antimony sulfobromide (SbSBr) (Pnma), using the r2SCAN-rVV10 relaxed structure by CAM-B3LYP => calculated VBM–CBM gap 4.99 eV [expt.: optical gap 2.2 eV (approximate, light absorption)]
Ba4Ge3S9Cl2 (P6_3), using the r2SCAN-rVV10 relaxed structure by GLLB-SC => calculated VBM–CBM gap 4.55 eV [expt.: band gap 2.91 eV (hexagonal)]
InCsCl3 (I4/m), using the r2SCAN-rVV10 relaxed structure by G0W0 from r2SCAN => calculated VBM–CBM gap 3.57 eV [expt.: optical gap 3.0 eV (charge-ordered distorted double perovskite, 300 K, optical absorbance)]
CASN (CaAlSiN3) (Cc), at the r2SCAN geometry by HSE06 => calculated VBM–CBM gap 4.74 eV [expt.: CaAlSiN3 (orthorhombic, Cmc21): band gap 4.91 eV]
Bi12SiO20 (I23), on the r2SCAN structure by evGW0 => calculated VBM–CBM gap 3.94 eV [expt.: band gap 3.25 eV (298 K)]
KAg2SbS3 (P-1), on the r2SCAN structure by r2SCAN0 => calculated VBM–CBM gap 3.47 eV
SrMgSnSe4 (Fdd2), on the r2SCAN+rVV10 structure by CAM-B3LYP => calculated VBM–CBM gap 5.43 eV [expt.: SrMgSnSe4 (orthorhombic): band gap 1.8 eV]
argyrodite (Ag8GeS6), at the r2SCAN geometry by r2SCAN with spin-orbit coupling => calculated VBM–CBM gap 0.93 eV [expt.: band gap 1.4 eV (single crystal)]